At the r²SCAN level, cubic Laves phase ThRu2 shows a ρ of 12.94 g/cc, an energy above the lowest-energy combination of other phases of 59 meV/atom, an atomization energy per atom of 6.48 eV/atom and a D(EF) of 1.06 per eV per atom.

At the r2SCAN+U level, V2WO8 (space group Cm, monoclinic) shows a formation energy per atom of -2.2 eV/atom.

According to r2SCAN+U, Na3CrF6 (space group P21/c) has a volume of 12 Å^3/atom. Experimentally, Na3CrF6 (P21/c) has a volume of 12.39 Å³/atom (diffraction).

According to r²SCAN, Mg2ZnP2 (space group P3m1, trigonal) has a total magnetic moment per atom of 0.0 Bohr magnetons per atom.

According to r²SCAN, In4AsP3 (space group I-42m, tetragonal) has a total magnetic moment per atom of 0.0 Bohr magnetons per atom.

At the r2SCAN+rVV10 level, the (110) surface of K2S (space group Fm-3m) shows a surface energy σ of 0.3 J m-2.

At the r2SCAN+rVV10 level, the (011) surface of Al2VO5 (space group Cmcm) shows a surface energy σ of 1.2 J m-2.

At the r²SCAN level, ThNiPb (space group F-43m, cubic) shows a total magnetic moment per atom of 0.0 Bohr magnetons per atom.

At the r2SCAN+rVV10 level, Mo2TeS3 (space group P3m1, trigonal) shows a bulk modulus K of 54 GPa.

At the r²SCAN level, Ca5La3S8 (space group R-3m) shows a volume of 24 Å^3/atom.

According to r²SCAN, a (310)-oriented surface of FeCo4Al (space group C2/m, monoclinic) has a surface energy σ of 2.3 J m-2.

At the G0W0 with spin-orbit coupling level, Ba2YTaO6 (space group I4/m) shows a calculated band gap Eg of 5.5 eV. When Ba2YTaO6 (Fm-3m) is measured, the band gap is 4.6 eV (powder, diffuse reflectance).

According to r2SCAN+rVV10, BaB2S4 (space group Cc, monoclinic) has a bulk modulus K of 36 GPa.

At the r2SCAN with spin-orbit coupling in second variation level, Fe3PbGe2 (space group Cmmm, orthorhombic) shows a r2SCAN orbital moment on the atom with the largest magnetic moment of 0.084 Bohr magnetons.

According to diffusion Monte Carlo on cohesion (with LDA's fixed nodes), RbNa(OH)2 (space group I4/mcm) has an E_coh (DMC) of 3.47 eV/atom.

According to r²SCAN, Sr3Al2O6 (space group R-3, rhombohedral) has a bulk modulus K of 104 GPa.

At the r2SCAN+rVV10 level, a (102)-oriented surface of F (space group Cmce, orthorhombic) shows a surface energy σ of 0.1 J m-2.

At the r2SCAN+rVV10 level, a (10-12)-oriented surface of TeSe (space group P3121, trigonal) shows a surface energy σ of 0.3 J m-2.

At the r2SCAN+rVV10 level, BaBiF5 (space group C2/c) shows a formation energy per atom of -3.4 eV/atom.

At the r²SCAN level, NbVCo (space group Amm2) shows a formation energy per atom of -0.1 eV/atom.

According to derived from the RPA on formation and cohesion (on r2SCAN's orbitals), ilmenite CdSnO3 (space group R-3, rhombohedral) has a random-phase approximation (RPA) formation energy E_f normalized per O atom of -2.84 eV.

At the r2SCAN+rVV10 level, Ba2ZnSe3 (space group Pnma, orthorhombic) shows a ρ of 5.40 g/cc, an energy above the lowest-energy combination of other phases of -16 meV/atom and an atomization energy per atom of 4.25 eV/atom.

At the r²SCAN level, YNiAl5 (space group Cmcm, orthorhombic) shows a total magnetic moment per atom of 0.0 Bohr magnetons per atom.

According to r²SCAN, Sr2Nb2O7 (space group Cmcm, orthorhombic) has a ρ of 5.10 g/cc, an energy above the lowest-energy combination of other phases of 6 meV/atom and an atomization energy per atom of 6.50 eV/atom. When Sr2Nb2O7 (Cmc21) is measured, the density is 5.1 g/cm³ (X-ray density).

At the the RPA on formation and cohesion (on r2SCAN's orbitals) level, MnGaGe (space group P4/nmm, tetragonal) (remark: from α-Mn) shows an E_f (RPA) of -0.144 eV/atom.

According to r²SCAN, La2RhGe3 (space group P6/mmm) has a volume of 23 Å^3/atom.

At the r²SCAN level, Ir2Pb3 (space group R-3c) shows a ρ of 13.86 g/cc, an energy above the lowest-energy combination of other phases of 120 meV/atom, an atomization energy per atom of 4.42 eV/atom and a D(EF) of 0.57 per eV per atom.

At the r²SCAN level, CaTeF6 (space group Fm-3m, cubic) shows a total magnetic moment per atom of 0.0 Bohr magnetons per atom.

According to r²SCAN, the (100) surface of D03 Fe3Ga (space group Fm-3m) has a work function φ of 4.2 eV.

According to r²SCAN, Ni2BiS (space group Pmma, orthorhombic) has a volume of 18 Å^3/atom.

At the r2SCAN+D4 level, a (100)-oriented surface of C6O3N6 (space group P21, monoclinic) shows a surface energy σ of 0.1 J m-2.

At the r²SCAN level, Th2GeN2 (space group I4/mmm, tetragonal) shows a volume of 21 Å^3/atom.